Task: estimate the optB86b-vdW+SOC result for Fe3Co5 (I4/mmm).
Answer: theoretical bandgap 0.00 eV

Task: estimate the HSE12s result for the (010) Ti5MgN6 surface (C2/m, monoclinic) (d_slab = 8.9 Å).
Answer: theoretical bandgap 0.00 eV

Task: estimate the DFT-HSE06 result for the (001) surface of CaZnP (C2/m) (12.5 Å film).
Answer: theoretical bandgap 1.36 eV

Q: What does DFT-r2SCAN give for the (100) SrAs surface (Immm, orthorhombic) (d_slab = 13.7 Å)?
A: The theoretical bandgap is 0.24 eV.

In experiments on ZnAl2Se4 (I-4), the band gap is 3.52 eV (at 13 K, by optical spectroscopy, on a single crystal).
Task: estimate the vdW-DF2 result for the (101) surface of ZnAl2Se4 (I-42m) (14.6 Å film).
Answer: theoretical bandgap 1.87 eV

Q: What does HSEsol give for the (101) Bi2AuY surface (P4/nmm, tetragonal) (d_slab = 8.3 Å)?
A: The theoretical bandgap is 0.00 eV.

Q: What does DFT-HSE06 give for the (11-20) Au3Pt surface (P-6m2, hexagonal) (d_slab = 8.4 Å)?
A: The theoretical bandgap is 0.00 eV.

Q: What does DFT-HSE06 give for the (10-10) Al3CoTa2 surface (P63/mmc, hexagonal) (d_slab = 13.2 Å)?
A: The theoretical bandgap is 0.00 eV.

Q: What does DFT-HSE06 give for CsHgBiF6 (P312)?
A: The theoretical bandgap is 4.93 eV.

Q: What does rev-vdW-DF2 give for a sheet of FeCoPI (Pmm2) (2 layers)?
A: The theoretical bandgap is 0.00 eV.

Task: estimate the DFT-r2SCAN result for the (100) MnWTa2 surface (Pmma, orthorhombic) (d_slab = 8.9 Å).
Answer: theoretical bandgap 0.00 eV

Task: estimate the DFT-r2SCAN result for the (110) MoV3 surface (Fm-3m, cubic) (d_slab = 8.5 Å).
Answer: theoretical bandgap 0.00 eV

Q: What does DFT-HSE06 give for ZrTiSi2Te2 (P4mm) (remark: doubtful: it relaxed to a cell whose proportions differ from the given one's by over 8%)?
A: The theoretical bandgap is 0.00 eV.

Q: What does DFT-HSE06 give for NbMoC2 (P-62m)?
A: The theoretical bandgap is 0.00 eV.

Q: What does DFT-HSE06 give for the (100) surface of TiCu8 (I4/mmm) (7.7 Å film)?
A: The theoretical bandgap is 0.00 eV.

Q: What does DFT-HSE06 give for Y2FeGa6 (Fm-3m)?
A: The theoretical bandgap is 0.00 eV.

Task: estimate the DFT-HSE06 result for the (010) surface of BiSO3F (P21/m) (10.6 Å film).
Answer: theoretical bandgap 4.14 eV

Task: estimate the DFT (LDA) result for Y2ScHf3Ir6 (Immm).
Answer: theoretical bandgap 0.00 eV

Q: What does DFT-HSE06 give for the (11-20) Al3AgTi2 surface (P3m1, trigonal) (d_slab = 8.7 Å)?
A: The theoretical bandgap is 0.00 eV.

Q: What does DD-RSH-CAM give for GaIn3TeSeS2 (Pm, monoclinic)?
A: The theoretical bandgap is 1.41 eV.

Task: estimate the DFT-PBEsol result for the (110) ZnPt2Fe surface (P4/mmm, tetragonal) (d_slab = 7.8 Å).
Answer: theoretical bandgap 0.00 eV

Q: What does DFT-HSE06 give for the (100) RhInO3 perovskite surface (d_slab = 5.4 Å)?
A: The theoretical bandgap is 1.37 eV.

Task: estimate the sX-LDA result for BiInPd2Ti2 (I-42d, tetragonal).
Answer: theoretical bandgap 0.21 eV

Task: estimate the PBEsol+D3(BJ)-ATM result for the (010) AuV surface (P21/m, monoclinic) (d_slab = 4.1 Å).
Answer: theoretical bandgap 0.00 eV

Q: What does DFT-r2SCAN give for the (10-11) Ir2Sc4Si surface (R-3m, rhombohedral) (d_slab = 15.4 Å)?
A: The theoretical bandgap is 0.00 eV.

Experiment gives SnSe (Pnma) a band gap of 0.85 eV (300 K, infrared absorption edge).
Task: estimate the GW (G0W0 from r2SCAN) result for SnSe (I4/m, tetragonal).
Answer: theoretical bandgap 1.75 eV

Q: What does DFT-HSE06 give for the (001) SrBaGe3 surface (Cmcm, orthorhombic) (d_slab = 8.4 Å)?
A: The theoretical bandgap is 0.00 eV.

Q: What does DFT-PBEsol give for the (311) CaF2-type NiSi2 surface (d_slab = 4.9 Å)?
A: The theoretical bandgap is 0.00 eV.

Q: What does DFT-HSE06 give for the (100) surface of Ti2Co2Pd (P4/mbm) (13.5 Å film)?
A: The theoretical bandgap is 0.00 eV.

Q: What does DFT-r2SCAN give for the (110) surface of Fe4CoPt2Ni (P4mm) (7.5 Å film)?
A: The theoretical bandgap is 0.00 eV.

Task: estimate the r2SCAN+rVV10 result for the (010) Al3Au2NiZrSc2 surface (Amm2, orthorhombic) (d_slab = 6.2 Å).
Answer: theoretical bandgap 0.00 eV

Q: What does DFT-HSE06 give for Mg3SiO (Imma, orthorhombic) (remark: doubtful)?
A: The theoretical bandgap is 0.24 eV.